Task: estimate the r2SCAN+rVV10 result for La2Fe2O3S2 (I4/mmm).
Answer: calculated band gap 0.00 eV

Q: What does PBEsol give for Hg4S2SeTe (#8)?
A: The density is 9.579 g/cm³, the mean distance to the nearest neighbour is 2.627 Å, the lattice constant a is 13.44 Å, the lattice constant b is 3.976 Å, the lattice constant c is 7.108 Å and the β of the conventional cell is 101.6 °.

Q: What does rVV10 give for SnPt2S4Se2 (#156) (-1.5% [1-100] uniaxial strain)?
A: The energy relative to the unstrained cell is 1.859 meV/atom and the uniaxial stress, positive in tension is -1.845 GPa.

Q: What does r2SCAN+D3(BJ)-ATM give for Ra3Sr2CaSe3Te3 (#8) (remark: doubtful)?
A: The mean electron effective mass is 0.41 electron masses.

Task: estimate the LDA result for potassium lutetium telluride (KLuTe2) (#166).
Answer: formation energy -1.34 eV per atom

Q: What does LDA give for intermetallic CaMgPd6 (#123)?
A: The volume is 15.3 Å³ per atom.

Task: estimate the r2SCAN result for InPS3 (#71).
Answer: volume 24.9 Å³ per atom

As measured, unstrained Ni2SiO4 (Fd-3m) has a highest zone-centre phonon of 848 cm⁻¹ (Raman).
Q: What does Hartree-Fock give for Ni2SiO4 (Fd-3m) (+0.8% biaxial strain in the (110) plane) (remark: without LO-TO splitting)?
A: The highest zone-center phonon frequency is 898 cm⁻¹.

Q: What does AK13 give for Al7InO12 (Pm)?
A: The mean electronic relative permittivity is 2.728 and the long-wavelength refractive index (mean over directions) is 1.652.

Experimentally, unstrained MnFe2Si (L2_1, Fm-3m) has a saturation moment per atom of 0.44 μB.
Q: What does PBEsol give for L21 MnFe2Si (+0.8% (110) biaxial strain)?
A: The net magnetic moment is 0.75 μB per atom.

Q: What does PBEsol give for intermetallic Sc3PtRh2Ga3 (#189)?
A: The bulk modulus is 134 GPa.

Q: What does PBEsol give for Ag2B2TeS2Se (#5)?
A: The mean electron effective mass is 0.31 electron masses.